Simulation summary

Within DFT-PBE, tetragonal strontium titanium trioxide is found to have a volume of 12.3 Å³/atom. In the lab, it shows a volume of 11.84 Å³/atom (diffraction). Within SCAN, A15 niobium-three-tin is found to have a volume of 18.5 Å³/atom. As measured, it has a volume of 18.64 Å³/atom (diffraction). Within DFT-r2SCAN, InGaAl4N6 in Cm is found to have a volume of 11.3 Å³/atom. akimotoite (MgSiO3) in R-3 was studied in PBE+D3(BJ), where its volume equals 8.9 Å³/atom. In the lab, MgSiO3 (R-3) shows a volume of 8.75 Å³/atom (diffraction). ZnHgB4C2Si2 in Pm was studied in DFT (LDA), where its volume equals 12.6 Å³/atom. CoNi3 in P63/mmc was studied in SevenNet-l3i5 (machine-learned potential), where its volume equals 10.9 Å³/atom. Within vdW-DF, MoSn2S6 in C2/m is found to have a volume of 24.4 Å³/atom. Sc2In2AlN5 in C2/m was studied in DFT-r2SCAN, where its volume equals 11.4 Å³/atom. Within PET-OMat-S (machine-learned potential), Al3In3Ga2P6As2 in P1 is found to have a volume of 23.5 Å³/atom. TiIrO4 in P21/c was studied in MACE-MPA-0 (machine-learned potential), where its volume equals 10.1 Å³/atom. Within DFT-PBEsol, Na3MnCAsO7 in P21/m is found to have a volume of 12.6 Å³/atom. Ga4AlAs5 in Imm2 was studied in DFT-PBEsol, where its volume equals 23.0 Å³/atom.